compound	space group	case	method	remark	result	lab value
CaRuO<sub>3</sub> (calcium ruthenium trioxide)	R-3c	-	HSE	-	calculated E<sub>g</sub> 0.00 eV	CaRuO3 (Pnma): band gap 0 eV (a metal, no gap)
ZrNi2Si2	I4/mmm	Zn substituting for Si, 1 in 10	GGA-PBEsol	-	ΔE<sub>sub</sub> 1.76 eV	-
D022 niobium trialuminide	-	Ru incorporated on the Nb sublattice, substituted fraction x = 1/9	r²SCAN	-	lattice parameter a 3.829 Å; unit-cell parameter c 8.490 Å; average nearest-neighbor distance at the 12-coordinate dopant site 2.784 Å; change in cell volume per atom -0.962 %	-
WSTe(001) surface	F-43m	10.2-Å-thick slab	r2SCAN+SOC	-	electronic density of states near the Fermi level (within about 0.2 eV) 0.513 states/eV per atom	-
intermetallic Nb<sub>2</sub>W<sub>5</sub>(10-11) surface	R-3m	7.6-Å-thick slab	r²SCAN	-	⟨d<sub>NN</sub>⟩ 2.640 Å; geometric slab thickness excluding atomic radii 6.503 Å; shortest interatomic distance d<sub>min</sub> 2.504 Å	-
wolframite-type nickel molybdate	-	Bi incorporated on the Mo sublattice, substituted fraction x = 1/8	SOGGA	not the ground state; doubtful: it includes the strain energy of another functional's geometry	ΔE<sub>sub</sub> 5.14 eV	-
zirconium tantalum germanide Zr<sub>2</sub>TaGe<sub>2</sub>	P4/mbm	(100)-oriented surface, 10.4-Å-thick slab	N12	-	electronic density of states near the Fermi level (within about 0.2 eV) 0.883 states/eV per atom	-
CeSi<sub>2</sub> (cerium disilicide)	I4<sub>1</sub>/amd	(110)-oriented surface, 5.7-Å-thick slab	r2SCAN+SOC	doubtful: the average over energy may be far from the value at the Fermi level itself, and can even change the other way	electronic density of states near the Fermi level (within about 0.2 eV) 2.336 states/eV per atom	-
Sr3AsSb	Pmmn	(100) surface, 4.7 Å film	HSE	-	surface energy γ 0.64 J/m^2	-
TiTaCN(11-20) surface	R3m	4.6-Å-thick slab	GGA-PBEsol	-	surface energy γ 3.38 J/m^2	-
Sc2GaAl2N5	Imm2	neutral Al vacancy (site 2 of 2), 50-atom cell	GGA-PBEsol	-	M<sub>tot</sub> per cell 3 Bohr magnetons; maximum local spin moment 0.570 Bohr magnetons	-
Cs<sub>2</sub>HfCl<sub>5</sub>I	I4mm	-	vdW-DF-cx	doubtful	electron effective mass 1.72 m₀	-
CdAl<sub>4</sub>Sb<sub>3</sub>AsSe	Pm	-	GGA-PBEsol	-	density 4.435 g/cm^3; ⟨d<sub>NN</sub>⟩ 2.551 Å; lattice parameter a 7.401 Å; b 4.290 Å; unit-cell parameter c 17.61 Å; lattice parameter β (conventional cell) 97.96 degrees	-
Pt2Ni3Al5	P4/mmm	(110) surface, 6.3 Å film	r²SCAN	-	electronic density of states near the Fermi level (within about 0.2 eV) 0.449 states/eV per atom	-
La5Ru2Ga	Fmmm	-	HISS	-	electronic density of states near the Fermi level (within about 0.4 eV) 0.725 states/eV per atom	-
BaSrO2	P-6m2	(11-20) surface, 5.5 Å film	HSE	-	VBM depth below vacuum 3.00 eV	-
intermetallic Ca<sub>3</sub>IrSn<sub>3</sub>	C2/m	-	r²SCAN	-	shortest interatomic distance d<sub>min</sub> 2.646 Å	-
yttrium scandium copper oxide YScCu<sub>2</sub>O<sub>4</sub>	P-3m1	Ni incorporated on the Cu sublattice, substituted fraction x = 1/8	GGA-PBEsol	-	ΔE<sub>sub</sub> 0.88 eV	-
LiNbO3-type MgTiO3	R3c	Mn substituting for Ti, 25% Mn	GGA-PBEsol	-	M<sub>tot</sub> per cell 3 Bohr magnetons; maximum local spin moment 2.432 Bohr magnetons	-
intermetallic IrCu<sub>2</sub>Al<sub>3</sub>	P4/mmm	neutral interstitial N, 24-atom supercell	GGA-PBEsol	-	electronic density of states near the Fermi level (within about 0.4 eV) 0.284 states/eV per atom	-
BaPd2SnSb	P21/m	-	BEEF-vdW	doubtful	electronic density of states near the Fermi level (within about 0.2 eV) 0.490 states/eV per atom	-
D019 WIr3	P63/mmc	Co substituting for Ir, 1 in 18	HSE	-	electronic density of states near the Fermi level (within about 0.4 eV) 0.455 states/eV per atom	-
Sr<sub>3</sub>B<sub>2</sub>O<sub>6</sub>	R-3c	Si incorporated on the B sublattice, substituted fraction x = 1/8	HSE	-	calculated largest E<sub>g</sub> near the Fermi energy 2.887 eV; calculated E<sub>gap</sub> (HOMO-LUMO) 2.300 eV; M<sub>tot</sub> per cell 1 Bohr magnetons; maximum local spin moment 0.094 Bohr magnetons	-
intermetallic Fe<sub>12</sub>CoNi<sub>3</sub>	Pm-3m	-	GGA-PBEsol	-	density 8.484 g/cm^3; ⟨d<sub>NN</sub>⟩ 2.426 Å; lattice parameter a 5.616 Å; average nearest-neighbor distance around Co (CN = 8) 2.419 Å; average nearest-neighbor distance around Ni (CN = 8) 2.436 Å	-
barium iridium palladium oxide BaIrPdO<sub>6</sub>	P312	(11-20)-oriented surface, 5.2-Å-thick slab	GGA-PBEsol	-	WF 5.93 eV	-
Nb3PdS6	R-3	(11-20) surface, 5.8 Å film	PET-OMAD-S (machine-learned potential)	-	surface energy γ 0.59 J/m^2	-
intermetallic Sr<sub>2</sub>Au<sub>4</sub>AlSn<sub>3</sub>	P-4m2	-	GGA-PBEsol	-	lattice parameter a 4.560 Å; unit-cell parameter c 11.29 Å	-
intermetallic YZr<sub>2</sub>Co<sub>9</sub>	R3m	-	r²SCAN	-	electronic density of states near the Fermi level (within about 0.4 eV) 0.993 states/eV per atom; electron spin polarization in an energy window around E<sub>F</sub> -49.03 %; maximum local spin moment 1.664 Bohr magnetons	-
Mn2IrAl	F-43m	(110) surface, 4.1 Å film	PBEsol+SOC	-	electronic density of states near the Fermi level (within about 0.2 eV) 0.653 states/eV per atom; maximum local spin moment 3.854 Bohr magnetons; max. abs. orbital moment on a single atom 0.031 Bohr magnetons	-
tantalum gallium nitride Ta<sub>4</sub>Ga<sub>2</sub>N	Pbam	-	PET-MAD-S 1.6 (machine-learned potential)	-	incompressibility 184 GPa	-
KBiS<sub>2</sub> (potassium bismuth sulfide)	P-3m1	(10-10)-oriented surface, 10.5-Å-thick slab	r²SCAN	-	VBM depth below vacuum 5.13 eV	-
BaMgPH	P3m1	-	HSE	-	lattice parameter a 4.406 Å; unit-cell parameter c 5.016 Å; density 3.813 g/cm^3; ⟨d<sub>NN</sub>⟩ 2.255 Å; average nearest-neighbor distance around P (CN = 3) 2.569 Å	-